[r2SCAN] CsAgF3 (I4/mcm, no. 140): largest site-resolved magnetic moment = 0.42 Bohr magnetons, saturation magnetisation μ_0M_s = 0.00 T, min(E_non-FM) − E_FM = -26 meV per magnetic atom
[r2SCAN+rVV10] NaMnSb (P4/nmm, no. 129): largest site-resolved magnetic moment = 4.14 Bohr magnetons, saturation magnetisation μ_0M_s = 0.00 T, min(E_non-FM) − E_FM = -338 meV per magnetic atom; vs experiment: ordered moment 4.08 μB (PbFCl type, for Mn, extrapolated to 0 K)
[r2SCANh] Li3FeF6 (R3): largest site-resolved magnetic moment = 4.07 Bohr magnetons, saturation magnetisation μ_0M_s = 0.00 T, min(E_non-FM) − E_FM = 0.0 meV per magnetic atom
[r2SCAN] infinite-layer SrFeO2 (P4/mmm): largest site-resolved magnetic moment = 3.30 Bohr magnetons, saturation magnetisation μ_0M_s = 0.00 T, min(E_non-FM) − E_FM = -141.1 meV per magnetic atom; vs experiment: ordered moment 3.6 μB (for Fe, 10 K, neutron powder diffraction)